According to r²SCAN, LaO2 (space group I4/mmm) has a calculated band gap E_g of 0.00 eV.
According to HSE06+D3, Ga2As2HBr (space group P3m1) has a calculated band gap E_g of 1.97 eV.
At the HSE level, WIrB4 (space group Pmma) shows a calculated band gap E_g of 0.00 eV.
According to r²SCAN, MgGa12O19 (space group R-3) has a calculated band gap E_g of 2.99 eV.
According to DD-r2SCANH, LiNdO2 (space group P2_1/c) (remark: 4f levels left out) has a calculated band gap E_g of 6.08 eV.
At the HSE level, BaV2O6 (barium metavanadate) (space group Pbam) shows a calculated band gap E_g of 3.24 eV.
At the HSE level, MgAs2O6 (space group P-31m) shows a calculated band gap E_g of 5.47 eV.
At the HSE level, AuSbS2 (space group C2/c) shows a calculated band gap E_g of 2.09 eV.
According to r²SCAN, trigonal LN has a calculated band gap E_g of 4.00 eV. Measurements on LiNbO3 (R3c) find an optical gap of 3.83 eV (optical absorption).
According to r²SCAN, Zr4CN3 (space group P3m1) has a calculated band gap E_g of 0.00 eV.
According to r²SCAN, Si5P6H2 (space group I-43m) has a calculated band gap E_g of 1.77 eV.
At the HSE level, Zn3ZrSb8O17 (space group P1) shows a calculated band gap E_g of 2.79 eV.
At the r2SCAN+rVV10 level, Sr8HO7 (space group Fm-3m) shows a calculated band gap E_g of 0.00 eV.
At the r²SCAN level, WZ aluminum arsenide shows a calculated band gap E_g of 2.13 eV. When AlAs (F-43m) is measured, the band gap is 2.16 eV.
According to r²SCAN, Sc3Re2GeB2 (space group I4cm) has a calculated band gap E_g of 0.00 eV.
According to HSE, Au3TaSe4 (space group P-43m) has a calculated band gap E_g of 1.29 eV.